DFT results

Calculations on TiSc (P-6m2, no. 187) with DFT (r2SCAN) yield a bulk modulus of 71 GPa.
With DFT (r2SCAN), we obtain for the (103) surface of Fe4RhSi (P4/mmm) a surface energy of 2.2 J/m².
With r2SCAN+rVV10, we obtain for Al2InN3 (Cmc2_1, no. 36) a lattice thermal conductivity in its best direction at 300 K by the Boltzmann equation in r2SCAN of 67.96 W/(m K).
Calculations on La2Sr2O5 (Cmcm, no. 63) with DFT (r2SCAN) yield an electronic permittivity by r2SCAN of 3.87.
Calculations on Ba2SnTe3 (C2/c) with r2SCAN+rVV10 yield a volume of 40 Å³ per atom.
Calculations on CdAlSbTe (R3m) with r2SCAN+rVV10 yield a lattice thermal conductivity along a at 300 K by the Boltzmann equation in r2SCAN of 9.03 W/(m K), a lattice thermal conductivity along b at 300 K by the Boltzmann equation in r2SCAN of 9.03 W/(m K), a lattice thermal conductivity along c at 300 K by the Boltzmann equation in r2SCAN of 6.47 W/(m K), a free path beyond which half of the heat is carried at 300 K by the Boltzmann equation in r2SCAN of 53.0 nm, a mean lattice thermal conductivity with one isotope of each element at 300 K by the Boltzmann equation in r2SCAN of 8.33 W/(m K) and a share of the heat-carrying phonons' scattering that is by four-phonon collisions at 300 K by the Boltzmann equation in r2SCAN of 22.0 %.
With phonons at Γ and the response to a field (r2SCAN+rVV10), we obtain for α-Al4SiC4 a static permittivity, as AMSET was given it of 14.4 and a polar phonon's effective energy of 87 meV.
With DFT (r2SCAN), we obtain for Zn2IrSc3 (P-3m1, no. 164) a mean ε2 of the transitions between bands from 800 to 2500 nm of 35.5, a mean absorption of a small sphere in water from 700 to 1350 nm of 5.9 μm² per μm³ and a mean absorption of a small sphere in water from 400 to 700 nm of 18.7 μm² per μm³.
With DFT (r2SCAN), we obtain for CrZn3N4 (Pmn2_1, no. 31) a formation energy of -0.3 eV per atom.
With hybrid DFT (HSE06), we obtain for ordered Ga0.75Al0.25Se (P6_3mc, no. 186) a calculated least direct gap of 2.09 eV.
Calculations on chalcopyrite cadmium tin diphosphide (I-42d, no. 122) with HSEsol yield a calculated least direct gap of 1.20 eV, a density of 4.91 g/cm³ and an energy above competing phases of -13 meV/atom. In the lab, CdSnP2 (I-42d) shows a band gap of 1.23 eV (77 K, direct, A transition, photoluminescence) and a density of 4.86 g/cm³ (chalcopyrite, from lattice constants).
Calculations on Mg3HgO4 (Pmn21) with DFT (r2SCAN) yield a shear modulus of 38 GPa and a Young's modulus of 103 GPa.
With HSEsol, we obtain for sodium sulfocyanate (Pnma, no. 62) a volume of 19 Å³ per atom. Experimentally, it has a volume of 19.36 Å³/atom (diffraction).
Calculations on Al2SbAs (I-42d) with r2SCAN+rVV10 yield a lattice thermal conductivity along a at 300 K by the Boltzmann equation in r2SCAN of 42.50 W/(m K), a lattice thermal conductivity along b at 300 K by the Boltzmann equation in r2SCAN of 42.50 W/(m K), a lattice thermal conductivity along c at 300 K by the Boltzmann equation in r2SCAN of 39.38 W/(m K), a free path beyond which half of the heat is carried at 300 K by the Boltzmann equation in r2SCAN of 407.3 nm, a mean lattice thermal conductivity with one isotope of each element at 300 K by the Boltzmann equation in r2SCAN of 42.31 W/(m K) and a share of the heat-carrying phonons' scattering that is by four-phonon collisions at 300 K by the Boltzmann equation in r2SCAN of 15.1 %.
Calculations on ordered Mg0.25Cd0.25Zn0.5Se (I-4, no. 82) with r2SCAN+rVV10 yield a volume of 25 Å³ per atom.
Calculations on Ti4CO (I4_1md, no. 109) with linear response in r2SCAN yield an electron-phonon coupling λ of 0.26.